Simulation summary

With PET-OMat-S (machine-learned potential), we obtain for FeIr3Sn4 in R3 (remark: not the ground state) a Hill shear modulus of 46.61 GPa, an aggregate Young's modulus Y (VRH) of 127.0 GPa, a stiffness matrix element C11 of 221.2 GPa, a stiffness matrix element C12 of 118.9 GPa, a stiffness matrix element C13 of 127.9 GPa and a stiffness matrix element C33 of 192.3 GPa. Calculations on CdPbTe₂ in R3m with GGA-PBE yield a direction-averaged hole mass m_h (harmonic mean) of 0.516 m_e. With GGA-PBEsol, we obtain for ordered TiSi₀.₅Ge₀.₅ in P6̄m2 (-1.6% equibiaxial strain in (0001)) an a-axis lattice constant of 3.420 Å, a c-axis length of 6.587 Å, a crystal density of 4.888 g cm⁻³, an average nearest-neighbour interatomic distance of 2.559 Å, a shortest Ti nearest-neighbour distance of 2.547 Å and a largest Ti–ligand distance in the first coordination shell of 2.595 Å. With GLLB-SC, we obtain for MoS₂Se₂W in P3m1 (+1% biaxial strain in (0001), no Poisson relaxation) a direction-averaged hole mass m_h (harmonic mean) of 0.737 m_e. Calculations on Lu4In4AlGaN10 in Pm with r²SCAN yield an electron band mass of 0.19 m_e. With PBE+U, we obtain for SrV7O12 in R-3 a formation enthalpy of -2.53 eV per atom. With RPBE, we obtain for CGe₂SnTa₂ in I4̄m2 (remark: doubtful) a D(E) averaged from about 0.2 eV below to about 0.2 eV above E_F of 0.620 states/eV per atom. Calculations on cubic O₃PbTi with RPBE (remark: doubtful) yield an electron band mass of 0.67 m_e. With vdW-DF2, we obtain for O₆Pb₂TiZr in Cm a formation enthalpy of -2.75 eV per atom. Calculations on CLi₂O₃ in C2/c with GGA-PBE yield a crystal density of 2.261 g cm⁻³, an average nearest-neighbour interatomic distance of 1.554 Å, an a-axis lattice constant of 4.872 Å, a b of 8.669 Å, a c-axis length of 5.333 Å and a lattice parameter β (conventional cell) of 105.5 degrees. Experimentally, CLi2O3 (C2/c) has a density of 2.11 g/cm³ (monoclinic, 298 K) and a = 8.345, b = 4.975, c = 6.16 Å (4 K, neutron powder diffraction, on the paper's own axes). Calculations on ordered Sn₀.₇₅Si₀.₂₅Se₂ in P3̄m1 (-2.25% equibiaxial strain in (0001)) with PBE+D3(BJ) yield a V/N of 23.7 Å^3/atom. Calculations on AgTh₂ in I4/mcm (constrained to the Th₂Cu lattice) with SevenNet-0 (machine-learned potential) yield a lowest Γ-point phonon frequency excluding acoustic modes (imaginary reported as negative) of 44.15 cm^-1. With rev-vdW-DF2, we obtain for AsClTa in R3m (shear strain of +3.6% between the [11̄00] and [0001] directions) a D(E) averaged from about 0.2 eV below to about 0.2 eV above E_F of 0.559 states/eV per atom, a ⟨v_F⟩ of 3.528 10⁵ m/s, an E(ε) − E(0) of 0.984 meV atom⁻¹ and a σ_shear of 0.452 GPa. With rev-vdW-DF2, we obtain for As₂Cl₂CrV in P6̄m2 a crystal density of 5.007 g cm⁻³, an average nearest-neighbour interatomic distance of 2.425 Å, an a-axis lattice constant of 3.064 Å, a c-axis length of 26.41 Å and an average distance from the V site to its 6 nearest neighbors of 2.489 Å. With PBE+D3, we obtain for Cs6AuCuO2 in P-6m2 (-0.5% biaxial strain in the (0001) plane) a calculated direct band gap of 1.541 eV. Calculations on Ni₅Sc in P6/mmm with r²SCAN yield a magnetic moment of 0.31 Bohr magnetons per atom.